PBE+D3(BJ) gives hexagonal InVP2Br2 (#187) a ΔE_f of -0.40 eV atom⁻¹.
GGA-PBEsol predicts that rhombohedral Co3PtSi4 (#146) (at 4 GPa) has a mean atomic volume of 11.3 Å^3/atom.
GGA-PBEsol predicts that A15 Ti3Ir (-3% biaxial strain in the (111) plane) has a mean atomic volume of 14.9 Å^3/atom. In experiments on unstrained Ti3Ir (Pm-3n), the volume is 15.64 Å³/atom (diffraction).
GGA-PBE gives hexagonal ErCo6Ge6 (#191) a mean atomic volume of 13.5 Å^3/atom.
MACE-MPA-0+D3(BJ) (machine-learned potential) gives triclinic SbI3Cl8 (#2) (+1% uniaxial strain along [100]) a strain energy E_s of 0.141 meV/atom and a uniaxial stress (tension positive) of 0.134 GPa.
r²SCAN gives tetragonal HfTaB2 (#123) a ΔE_f of -0.61 eV atom⁻¹.
GGA-PBE gives triclinic TaNbO5 (#1) (P1 order with 33% unlike pairs) (remark: doubtful: the cells may differ in a second way, such as a distortion that only some of them made, so their differences needn't come from the stated change) a volumetric mass density of 5.911 g/cm³ and a mean nearest-neighbor separation of 1.876 Å.
SevenNet-0 (machine-learned potential) predicts that trigonal S (#152) (remark: doubtful: it relaxed to a cell whose proportions differ from the given one's by over 8%) has a bulk elastic modulus of 3 GPa. When S (orthorhombic, Fddd) is measured, the bulk modulus is 7.7 GPa.
GGA-PBE gives V2HfSi (Fm-3m) (remark: doubtful) an electronic density of states near the Fermi level (within about 0.2 eV) of 1.026 states/eV per atom and a mean Fermi speed of 1.873 10⁵ m/s.
GGA-PBE predicts that tetragonal TaVSe5 (#107) (at 1 GPa) (remark: doubtful) has a net magnetic moment μ of 0.07 μB per atom.
LDA gives orthorhombic GaB3N2As2 (#25) a theoretical E_g of 0.27 eV.
B3LYP gives trigonal In3GaTe2Se2 (#156) (+3% biaxial strain in the (0001) plane) (remark: doubtful: the step to a band edge, which was taken from another method's bands, may not hold here) a theoretical minimum direct band gap of 0.167 eV.
CHGNet 0.3.0 (machine-learned potential) predicts that hexagonal SrTiO3 (#194) has a mean atomic volume of 12.7 Å^3/atom. When SrTiO3 (Pm-3m) is measured, the volume is 11.91 Å³/atom (diffraction).
r²SCAN+rVV10 predicts that tetragonal SnSiC2 (#115) has a ΔE_f of 0.27 eV atom⁻¹.
AM05 gives TaNbC2 (P4/mmm) a bulk elastic modulus of 338 GPa.
GGA-PBEsol gives LiNbO3-type LiTaO3 (+1.5% uniaxial strain along [11-20]) (remark: doubtful) a hole effective mass (harmonic mean over directions) of 2.132 m_e.